[r2SCAN+U] BaV(PO4)2 (space group C2/m): calculated smallest direct band-gap energy E_g,dir = 1.49 eV
[r2SCAN+rVV10] Ag3NbSe2S2 (space group Cmm2): calculated smallest direct band-gap energy E_g,dir = 2.03 eV
[DFT (r2SCAN)] CuInSeS (space group I212121): calculated smallest direct band-gap energy E_g,dir = 0.20 eV [measured: CuInSeS (I-42d): band gap = 1.25 eV (powder, diffuse reflectance)]
[r2SCAN+rVV10] HgCd2Te2Se (space group Cmc21): calculated smallest direct band-gap energy E_g,dir = 0.59 eV, calculated band gap with SOC = 0.40 eV
[DFT (r2SCAN)] chalcopyrite Ga2AsP: calculated smallest direct band-gap energy E_g,dir = 1.65 eV [measured: GaP0.5As0.5 (alloy, F-43m): smallest direct gap = 2.04 eV (polycrystal, 1e+17 carriers per cm³, 300 K, electroreflectance)]
[DFT (r2SCAN)] HZO (HfZrO4) (space group P4/nbm): calculated smallest direct band-gap energy E_g,dir = 4.47 eV, calculated band gap with SOC = 4.40 eV
[r2SCAN+U] FePdPt2O6 (space group Cmmm): calculated smallest direct band-gap energy E_g,dir = 0.93 eV, calculated band gap with SOC = 0.93 eV
[r2SCAN+rVV10] cesium ytterbium bromide CsYbBr3 (space group Pm-3m): calculated smallest direct band-gap energy E_g,dir = 0.88 eV, calculated band gap with SOC = 0.35 eV
[DFT (r2SCAN)] ZnAl2Se3S (space group P1): calculated smallest direct band-gap energy E_g,dir = 3.02 eV
[DFT (r2SCAN)] Ba2(C3O3N3)(OCN) (space group P-1): calculated smallest direct band-gap energy E_g,dir = 4.87 eV
[r2SCAN+U+rVV10] α-cobalt(II) iodide: calculated smallest direct band-gap energy E_g,dir = 2.02 eV, calculated band gap with SOC = 1.68 eV
[DFT (r2SCAN)] ABW-type CsAlSiO4: calculated smallest direct band-gap energy E_g,dir = 5.38 eV
[DFT (r2SCAN)] BaSc2F8 (space group C2/m): calculated smallest direct band-gap energy E_g,dir = 6.20 eV
[DFT (r2SCAN)] sodium calcium iridium hydride NaCaIrH6 (space group F-43m): calculated smallest direct band-gap energy E_g,dir = 3.83 eV, calculated band gap with SOC = 3.51 eV
[DFT (r2SCAN)] ScAl(BO3)2 (space group R-3): calculated smallest direct band-gap energy E_g,dir = 5.20 eV
[DFT (r2SCAN)] barium neodymium zinc sulfide BaNd2ZnS5 (space group I4/mcm) (remark: 4f levels left out): calculated smallest direct band-gap energy E_g,dir = 1.55 eV